With PBEsol, we obtain for Hf<sub>3</sub>NbC<sub>4</sub> [#221] a bulk modulus B<sub>0</sub> of 273 GPa.
Calculations on wurtzite BP [P63mc] (+2% uniaxial strain along [0001]) with PBEsol yield a calculated minimum direct band gap of 2.743 eV. As measured, BP (F-43m) has a smallest direct gap of 4.25 eV (film, photo- and electroreflectance).